Computed values

With GLLB-SC, we obtain for WMoS4 (tungsten molybdenum sulfide) (P-6m2) a hole mass (harmonic mean over directions) of 0.760 m_e.
With HSE06+D3(BJ), we obtain for a sheet of GeSe a computed smallest direct gap of 3.293 eV.
With MACE-MPA-0 (machine-learned potential), we obtain for Co6Zn2CSe (P4/mmm) a formation energy of 0.42 eV per atom.
With PBEsol, we obtain for silver chromium disulfide (R3m) (+2% equibiaxial strain in (0001)) a lowest optical phonon at the zone centre (negative if imaginary) of 42.62 cm⁻¹.
With r2SCAN, we obtain for Hf2Ti6CN3 (C2/m) a volume of 13.3 Å³ per atom.
With r2SCAN, we obtain for cobalt(II) chromite spinel a largest spin moment on one atom of 2.846 μB.
With PET-OMAD-S (machine-learned potential), we obtain for Ge3Si3N8 (P-6) (+3% biaxial strain in the (0001) plane, other dimensions held) an energy relative to the unstrained cell of 30.23 meV/atom and a mean in-plane stress, positive in tension of 13.44 GPa.
With HSE06, we obtain for BaHfTi2O7 (Imma) a computed smallest direct gap of 4.069 eV.
With MACE-MPA-0 (machine-learned potential), we obtain for Sr2LaNbO6 (strontium lanthanum niobium oxide) (Amm2) a volume of 18.4 Å³ per atom.
With PET-OMat-S (machine-learned potential), we obtain for hafnium titanate (P21) (+3% strain along [001], no Poisson relaxation) an energy relative to the unstrained cell of 8.757 meV/atom and a uniaxial stress, positive in tension of 8.116 GPa.
Calculations on alpha-SnO (P4/nmm) with PBE+D3 (remark: without LO-TO splitting) yield a highest zone-center phonon of 454 cm⁻¹.
With HSE06@PBE, we obtain for Ba2ZrSnO6 (P4/mmm) a computed band gap of 5.19 eV. In experiments on BaZr0.5Sn0.5O3 (alloy, Pm-3m), the band gap is 4.2 eV (UV-vis diffuse reflectance at room temperature).
Calculations on rubidium calcium trifluoride (Pm-3m) with rSCAN yield a volume of 17.5 Å³ per atom. As measured, it has a volume of 17.56 Å³/atom (diffraction).
Calculations on K2TiTeO6 (Amm2) with PBEsol yield a computed band gap of 0.00 eV.
Calculations on lutetium orthoniobate (P-4m2) with MACE-MPA-0+D3(BJ) (machine-learned potential) yield a volume of 11.1 Å³ per atom.
Calculations on wurtzite CuCl (P63mc) with GFN1-xTB (tight binding) yield a volume of 20.9 Å³ per atom. In experiments on it, the volume is 21.25 Å³/atom (diffraction).